Computed values

ZnGa$_{2}$SnO$_{6}$ in R3, +2% uniaxial deformation along [11-20] | HSE | lattice constant c 13.70 Å | density 6.597 g/cm³ | mean distance to the nearest neighbour 1.953 Å | shortest distance from Zn to its first shell of neighbours 2.025 Å | longest distance from Zn to its first shell of neighbours 2.302 Å | mean transverse strain -0.614 %
AgFe$_{2}$SbTe$_{4}$ in I-42m | r²SCAN (remark: not the ground state; doubtful: two programs disagree under PBEsol) | lattice constant c 12.53 Å | mean distance from the Fe site to its 4 nearest neighbours 2.619 Å
In$_{6}$GaBi in P4/mmm, +1.5% (100) biaxial strain | r²SCAN | lattice constant c 9.064 Å | density 7.559 g/cm³ | mean distance to the nearest neighbour 3.241 Å | shortest distance from Ga to its first shell of neighbours 3.183 Å | longest distance from Ga to its first shell of neighbours 3.425 Å | strain normal to the (100) plane -1.853 %
sodium hydroselenide in P4/nmm | HSE06+D3 (remark: doubtful: two programs disagree under rev-vdW-DF2) | lattice constant c 4.228 Å
Nb$_{4}$W$_{5}$Mo in P4/mmm, -2.4% uniaxial deformation along [100] | r²SCAN | lattice constant c 16.20 Å | density 14.00 g/cm³ | mean distance to the nearest neighbour 2.767 Å | shortest distance from W to its first shell of neighbours 2.741 Å | longest distance from W to its first shell of neighbours 3.269 Å | mean transverse strain 0.681 %
Fe2Mo in P63/mmc, +1.5% biaxial strain in the (11-20) plane | GGA-PBEsol (remark: doubtful) | lattice constant c 7.749 Å | density 9.618 g/cm³ | mean distance to the nearest neighbour 2.409 Å | shortest distance from Fe to its first shell of neighbours 2.228 Å | longest distance from Fe to its first shell of neighbours 2.377 Å | strain normal to the (11-20) plane -1.024 %; vs observed: unstrained Fe2Mo (MgZn2 type, P63/mmc): a = 4.745, c = 7.734 Å (X-ray diffraction)
InGaAs$_{2}$ in P3m1, +2.4% (10-10) biaxial strain | r²SCAN | lattice constant c 21.10 Å | density 5.244 g/cm³ | mean distance to the nearest neighbour 2.553 Å | shortest distance from In to its first shell of neighbours 2.608 Å | longest distance from In to its first shell of neighbours 2.694 Å | strain normal to the (10-10) plane -1.435 %
MgZn$_{6}$Te$_{7}$ in R3m, +2.25% (11-20) biaxial strain | r²SCAN | lattice constant c 76.58 Å | density 5.154 g/cm³ | mean distance to the nearest neighbour 2.679 Å | shortest distance from Mg to its first shell of neighbours 2.753 Å | longest distance from Mg to its first shell of neighbours 2.855 Å | strain normal to the (11-20) plane -1.440 %
MoRu$_{2}$Ni in P4/mmm, +1.6% uniaxial deformation along [100] | r²SCAN | lattice constant c 3.624 Å | density 11.10 g/cm³ | mean distance to the nearest neighbour 2.627 Å | shortest distance from Mo to its first shell of neighbours 2.627 Å | longest distance from Mo to its first shell of neighbours 2.714 Å | mean transverse strain -0.492 %
NbIr in P4/mmm, -2.4% biaxial strain in the (100) plane | r²SCAN | lattice constant c 3.782 Å | density 15.33 g/cm³ | mean distance to the nearest neighbour 2.768 Å | shortest distance from Nb to its first shell of neighbours 2.768 Å | longest distance from Nb to its first shell of neighbours 2.925 Å | strain normal to the (100) plane 2.251 %; vs observed: unstrained NbIr (L1_0, P4/mmm): density = 15.2 g/cm³; unstrained NbIr (P4/mmm): a = 2.85, c = 3.861 Å (diffraction)
Hf5C4O in R-3m, -2% uniaxial strain along [11-20] | r²SCAN | lattice constant c 40.13 Å | density 12.95 g/cm³ | mean distance to the nearest neighbour 2.256 Å | shortest distance from Hf to its first shell of neighbours 2.201 Å | longest distance from Hf to its first shell of neighbours 2.390 Å | mean transverse strain 0.423 %
WPd$_{6}$Ga in P4/mmm, +1% (100) biaxial strain | r²SCAN | lattice constant c 7.920 Å | density 12.39 g/cm³ | mean distance to the nearest neighbour 2.730 Å | shortest distance from Pd to its first shell of neighbours 2.721 Å | longest distance from Pd to its first shell of neighbours 2.827 Å | strain normal to the (100) plane -1.134 %
Ir4AuSn5 in P4/mmm | GGA-PBEsol (remark: doubtful) | lattice constant c 16.86 Å
MAX-phase Mo$_{2}$GaC, +1.5% uniaxial deformation along [11-20] | r²SCAN | lattice constant c 12.96 Å | density 8.503 g/cm³ | mean distance to the nearest neighbour 2.269 Å | shortest distance from Ga to its first shell of neighbours 2.744 Å | longest distance from Ga to its first shell of neighbours 3.109 Å | mean transverse strain -0.426 %; vs observed: unstrained Mo2GaC (P63/mmc): a = 3.01, c = 13.18 Å (powder), density = 8.79 g/cm³ (theoretical density from lattice parameters)
ZnHgSSe in P3m1, -3% (10-10) biaxial strain | GGA-PBEsol | lattice constant c 6.485 Å | density 6.745 g/cm³ | mean distance to the nearest neighbour 2.383 Å | shortest distance from Hg to its first shell of neighbours 2.511 Å | longest distance from Hg to its first shell of neighbours 2.602 Å | strain normal to the (10-10) plane 3.302 %
selenious anhydride in Pmc2$_{1}$ | HSE06+D3 (remark: doubtful: two programs disagree under rev-vdW-DF2) | lattice constant c 7.803 Å
Ta$_{2}$TiSiC$_{4}$ in P3m1, +2% (10-10) biaxial strain | r²SCAN | lattice constant c 10.98 Å | density 7.665 g/cm³ | mean distance to the nearest neighbour 2.005 Å | shortest distance from Si to its first shell of neighbours 1.925 Å | longest distance from Si to its first shell of neighbours 2.004 Å | strain normal to the (10-10) plane -1.800 %
Be$_{2}$Hg$_{3}$S$_{4}$Se in Imm2 | HSE (remark: doubtful: two programs disagree under PBEsol) | lattice constant c 29.06 Å
MgPd$_{3}$Cu$_{2}$ in P-3m1, +4.5% (10-10) biaxial strain | r²SCAN | lattice constant c 5.485 Å | density 8.948 g/cm³ | mean distance to the nearest neighbour 2.581 Å | shortest distance from Cu to its first shell of neighbours 2.570 Å | longest distance from Cu to its first shell of neighbours 2.815 Å | strain normal to the (10-10) plane -3.799 %
HgB$_{2}$GeO$_{6}$ in R-3, -1.5% (11-20) biaxial strain | r²SCAN | lattice constant c 15.31 Å | density 6.553 g/cm³ | mean distance to the nearest neighbour 1.520 Å | shortest distance from O to its first shell of neighbours 1.371 Å | longest distance from O to its first shell of neighbours 1.377 Å | strain normal to the (11-20) plane 1.138 %
Ta$_{4}$Mo$_{3}$ in I4/mmm, -2% uniaxial deformation along [100] | r²SCAN | lattice constant c 22.80 Å | density 14.32 g/cm³ | mean distance to the nearest neighbour 2.769 Å | shortest distance from Mo to its first shell of neighbours 2.758 Å | longest distance from Mo to its first shell of neighbours 2.794 Å | mean transverse strain 0.669 %
C$_{4}$H$_{7}$I$_{2}$NS$_{2}$ in Cc | r²SCAN (remark: doubtful: two programs disagree under PBEsol) | lattice constant c 12.93 Å; vs observed: a = 16.121, b = 5.95, c = 13.105 Å (293 K, X-ray diffraction, on the paper's own axes)
Sr$_{2}$AgAuBi$_{2}$ in P-4m2, +1% uniaxial deformation along [100] | r²SCAN | lattice constant c 7.137 Å | density 8.135 g/cm³ | mean distance to the nearest neighbour 3.074 Å | shortest distance from Sr to its first shell of neighbours 3.073 Å | longest distance from Sr to its first shell of neighbours 3.125 Å | mean transverse strain -0.324 %
C10F8 in P21/c | r²SCAN+D3(BJ) | lattice constant c 8.741 Å | density 2.084 g/cm³ | mean distance to the nearest neighbour 1.339 Å | shortest distance from C to its first shell of neighbours 1.325 Å | longest distance from C to its first shell of neighbours 1.436 Å